Task: estimate the LDA+U result for stannite-type Cu2ZnSnS4.
Answer: volume 19.0 Å³ per atom
In experiments on Cu2ZnSnS4 (I-4), the volume is 20.02 Å³/atom (293 K, diffraction).

Task: estimate the DFT (PBE) result for Mo4AlSe8 (F-43m).
Answer: largest spin moment on one atom 0.000 μB

Q: What does DFT (PBEsol) give for a freestanding sheet of ordered GeS0.5Se0.5 (in-plane uniaxial ε = +2%, ⊥ shortest lattice translation) (remark: without LO-TO splitting)?
A: The top optical phonon is 309 cm⁻¹.

Task: estimate the DFT (PBE) result for ScHf5 (P-62m) (pressure: 3 GPa).
Answer: density of states within about 0.2 eV of the Fermi level 0.645 states/eV per atom

Q: What does DFT (PBE) give for SrAl2TiO6 (R32)?
A: The mean electron mass is 1.33 electron masses.

Q: What does r2SCAN+D4 give for RbAu5 (P6/mmm) (shear strain of +1.8% between the [1-100] and [11-20] directions)?
A: The density of states within about 0.2 eV of the Fermi level is 0.211 states/eV per atom.

Q: What does DFT (PBE) give for MnSe (R-3m) (at 4 GPa)?
A: The volume is 18.6 Å³ per atom.
In the lab, MnSe (P63mc) at ambient pressure shows a volume of 24.70 Å³/atom (diffraction).

Task: estimate the DFT (PBE) result for CdF2 (P4_2/mnm) (+2.4% (001) biaxial strain).
Answer: volume 16.4 Å³ per atom
Experimentally, unstrained CdF2 (Fm-3m) has a volume of 13.03 Å³/atom (diffraction).

Q: What does DFT (PBEsol) give for GaAlO3 (R32) (+1% biaxial strain in the (0001) plane)?
A: The static permittivity is 13.2.

Q: What does MACE-MPA-0 (machine-learned potential) give for TiVO4 (Pc) (+1% uniaxial strain along [001])?
A: The energy relative to the unstrained cell is 0.606 meV/atom and the uniaxial stress, positive in tension is 1.880 GPa.

Q: What does MACE-MPA-0 (machine-learned potential) give for TaNb3C4 (Imm2)?
A: The lowest optical phonon at the zone centre (negative if imaginary) is 114.3 cm⁻¹.

Q: What does TPSS give for Nb2CN (C2/m)?
A: The density of states within about 0.2 eV of the Fermi level is 0.353 states/eV per atom.

Task: estimate the GFN1-xTB (tight binding) result for W2Zr2S3Se5 (P3m1) (remark: doubtful: it relaxed to a cell whose proportions differ from the given one's by over 8%; without LO-TO splitting).
Answer: top optical phonon 375 cm⁻¹

Q: What does PET-OMAD-S (machine-learned potential) give for PbCd5Se6 (P3m1) (+2.4% (0001) biaxial strain)?
A: The volume is 30.4 Å³ per atom.

Task: estimate the PW91 result for NaMgHBr2 (P2/m) (remark: doubtful: it includes the strain energy of another functional's geometry).
Answer: energy of formation -1.13 eV per atom

Task: estimate the DFT (r2SCAN) result for Mg3CdGe2Si2N8 (P1) (in the Mg3ZnGe2Si2N8 lattice).
Answer: hole mass (harmonic mean over directions) 1.148 m_e

Task: estimate the CHGNet 0.3.0 (machine-learned potential) result for ordered Sn0.5Si0.5O2 (Cmmm) (remark: without LO-TO splitting).
Answer: top optical phonon 794 cm⁻¹

Q: What does DFT (PBEsol) give for W2Mo5 (C2/m)?
A: The volume is 15.5 Å³ per atom.

Task: estimate the DFT (r2SCAN) result for ordered Sn0.0625Ge0.1875Si0.75 (R3m) (+1.5% biaxial strain in (0001), no Poisson relaxation).
Answer: mean distance to the nearest neighbour 2.395 Å, shortest distance from Ge to its first shell of neighbours 2.417 Å and longest distance from Ge to its first shell of neighbours 2.431 Å

Q: What does Stillinger-Weber (force field) give for Zn3S2Te (I-4m2) (-4.5% (001) biaxial strain)?
A: The energy relative to the unstrained cell is 39.86 meV/atom and the mean in-plane stress, positive in tension is -5.800 GPa.

Task: estimate the PBE0@PBE result for Cs2PbSnBr6 (P4/m) (in the Cs2PbSnI6 lattice).
Answer: calculated band gap 2.76 eV

Task: estimate the DFT (PBEsol) result for TaNiGa2 (I4/mmm).
Answer: density of states within about 0.2 eV of the Fermi level 1.158 states/eV per atom and mean Fermi velocity 2.256 10⁵ m/s

Task: estimate the DFT (PBEsol) result for CdSiSe2 (P-6m2) (-2% [0001] uniaxial strain).
Answer: density of states within about 0.2 eV of the Fermi level 0.252 states/eV per atom

Task: estimate the MACE-MPA-0 (machine-learned potential) result for BaAl2SnO6 (R32) (at 3 GPa).
Answer: volume 11.4 Å³ per atom